B2 FeTi, V(Ti)×, simulation box of 32 atoms by DFT-PBE → average DOS within approximately ±0.4 eV of the Fermi level 0.482 states/eV per atom
HfSSe3Sn in P3m1, V(Hf)×, simulation box of 24 atoms by revTPSS (remark: doubtful: the moment doesn't fit the electron count, so bands are partly filled on this k-mesh) → total spin moment m_s of the cell 0.556 μ_B, largest local magnetic moment (spin contribution) 0.087 μ_B
Mo2O11Ta2 in R-3m, 2D sheet, 1 layer thick by DFT-PBE → EA 6.06 eV
LaCuOSe in P4/nmm, (100) surface, 6.0 Å film by r2SCAN+D4 (remark: doubtful: it includes the strain energy of another functional's geometry) → surface energy 0.99 J m⁻²
aluminum monoxycarbide in R3m by SevenNet-l3i5 (machine-learned potential) → elastic tensor component C44 60.57 GPa, Poisson's ratio ν_H in the Hill approximation 0.318, polycrystalline longitudinal elastic wave velocity v_l 8.919 km s⁻¹, aggregate shear-wave velocity V_S 4.610 km s⁻¹, Debye characteristic temperature from elastic data 675.9 K
S2Se2VW in P3m1, Se(W)×, simulation box of 24 atoms by HSEsol → total spin moment m_s of the cell 3.99 μ_B, largest local magnetic moment (spin contribution) 1.016 μ_B
AsBiGaIn in R3m, (11-20) slab, 13.2 Å thick by PBE0 → calculated band-gap energy 1.27 eV
δ-tungsten mononitride in P-6m2, (11-20) slab, 10.0 Å thick by PW91 (remark: doubtful: it includes the strain energy of another functional's geometry) → surface energy 1.63 J m⁻²
α-quartz silicon dioxide, (0001) slab, 7.3 Å thick by HSE06@PBE → valence band maximum below the vacuum level 9.88 eV; vs experimental value: SiO2 (amorphous): ionisation energy = 9.4 eV
YSc2N3 in Cmcm, O substituting for N (next to 5 Sc and 1 Y), 1 in 12 by DFT-r2SCAN (remark: doubtful) → ΔE_sub -3.05 eV
rock-salt hafnium mononitride in Fm-3m by optB88-vdW → average DOS within approximately ±0.4 eV of the Fermi level 0.279 states/eV per atom
monoclinic Cr3Se4, (110) slab, 3.5 Å thick by DFT-PBE → surface energy 0.40 J m⁻²
platinum dialuminide in I4/mcm, (100) slab, 6.1 Å thick by DFT-PBE → surface energy 1.40 J m⁻²
AlCu2GaSe4 in I-4 by PBE0+D3(BJ) (remark: doubtful: it includes the strain energy of another functional's geometry) → mixing energy relative to CuAlSe2 and CuGaSe2 in the I-42d structure 0.925 meV atom⁻¹
CdTe2Zn in R3m by PBE0@PBE → calculated band-gap energy 2.07 eV
CdHgTe2 in P3m1, (11-20) slab, 9.2 Å thick by DFT-PBEsol → surface energy 0.19 J m⁻²
strontium nickel molybdate in I4/m by DFT-r2SCAN → calculated largest gap near E_F 1.705 eV, calculated occupied-unoccupied gap 1.705 eV; vs experimental value: Sr2NiMoO6 (I4/m): band gap = 2.1 eV (nanostructure, optical absorption)
AuPdSn2 in P-3m1 by DFT-PBE → average DOS within approximately ±0.2 eV of the Fermi level 0.334 states/eV per atom, mean Fermi velocity ⟨v_F⟩ 9.938 10⁵ m/s
VNbO4 in Cmmm by DFT-PBEsol → magnetic moment per atom 0.30 Bohr magnetons per atom
Au5Sb in R32, V(Sb)×, simulation box of 24 atoms by r2SCAN+D4 → average DOS within approximately ±0.4 eV of the Fermi level 0.307 states/eV per atom
cubic indium(III) nitride, (110) slab, 14.1 Å thick by vdW-DF-cx → valence band maximum below the vacuum level 5.33 eV
CdMgTe3Zn in P3m1, Zn(Cd)×, relative to the pure elements, supercell of 24 atoms by PET-OMAD-S (machine-learned potential) → energy of formation -0.04 eV
N4NaScZn4 in P2/m by DFT-PBEsol → formation enthalpy -0.37 eV per atom
AlGaN2 in P4/mmm, (110) slab, 10.3 Å thick by PBE0@PBE → calculated band-gap energy 2.58 eV